Crystal & Space group & Case & Functional & Result & experiment \\
\hline
HfZrN2 & P4/mmm & - & r2SCAN & average DOS within approximately ±0.2 eV of the Fermi level 0.309 states/eV per atom; average band velocity magnitude at E$_F$ 10.14 10⁵ m/s & - \\
tetragonal RuNiAl$_2$ & I4/mmm, #139 & - & vdW-DF-cx & average DOS within approximately ±0.4 eV of the Fermi level 0.363 states/eV per atom; energy relative to the Cmmm ordering 24.58 meV atom⁻¹ & - \\
orthorhombic SmNd$_2$CoSi$_2$ & Pnma, #62 & - & PBE & unit-cell parameter a 11.78 angstrom; length of lattice vector b 4.170 angstrom; unit-cell parameter c 11.49 angstrom & - \\
Ga2BAs3 & Imm2 & -2% biaxial strain in the (010) plane & PBE & atomic volume 19.6 Å3/atom & - \\
L10 PdNi & - & - & EAM (force field) & stiffness matrix element C44 79.22 GPa; ν$_{VRH}$ 0.356; v$_L$ (polycrystal) 4.601 km/s; polycrystalline shear wave velocity 2.176 km/s; θ$_D$^el 309.0 K & - \\
orthorhombic ordered InAs$_{0.5}$Sb$_{0.5}$ & Pmn2$_1$, #31 & - & PBE & formation energy from the elements -0.17 eV per atom & - \\
tetragonal MnFeNi$_6$ & P4/mmm, #123 & +1% uniaxial strain along [001] & LDA & magnetic moment per atom 1.13 μB/atom & - \\
orthorhombic Ba$_2$SrTi$_3$O$_9$ & Amm2, #38 & -1% biaxial strain in the (001) plane & PBEsol & calculated minimum direct energy gap 2.190 eV & - \\
rhombohedral Bi$_2$Te$_2$Se & R$\bar{3}$m, #166 & -3% biaxial strain in the (0001) plane & GFN1-xTB (tight binding) & atomic volume 28.0 Å3/atom & - \\
Fe3AuAlB7 & Pm & - & rSCAN & magnetic moment per atom 0.09 μB/atom & - \\
trigonal ordered CdS$_{0.125}$Se$_{0.5}$Te$_{0.375}$ & P3m1, #156 & - & PBE & atomic volume 31.7 Å3/atom & - \\
21R-SiC & - & +1.5% biaxial strain in the (11-20) plane & PBE+D3 & electron band mass 0.52 m0 & unstrained SiC (phase not stated): electron mass 0.6 m_e \\
monoclinic LiPbCr$_2$F$_9$ & C2/c, #15 & - & PBE+U & unit-cell parameter a 6.925 angstrom; length of lattice vector b 13.52 angstrom; unit-cell parameter c 7.538 angstrom; conventional unit cell angle β 90.40 degrees & - \\
rhombohedral ordered Ga$_{0.5}$Al$_{0.5}$N & R3m, #160 & - & PBE & lowest Γ-point phonon frequency excluding acoustic modes (imaginary reported as negative) 177.6 1/cm; average electronic part of the relative permittivity 5.223; static refractive index n(0) averaged over directions 2.285; extraordinary minus ordinary refractive index -0.002 & Ga0.5Al0.5N (alloy, P63mc): electronic permittivity 4.4 (film, in the basal plane, infrared ellipsometry) \\
demicheleite-(I) (BiSI) & Pnma & -3% uniaxial strain along [100] & rev-vdW-DF2 & electron band mass 0.33 m0 & - \\
monoclinic ordered In$_{0.5}$Sc$_{0.5}$N & Cm, #8 & - & r2SCAN & formation energy from the elements -1.00 eV per atom & - \\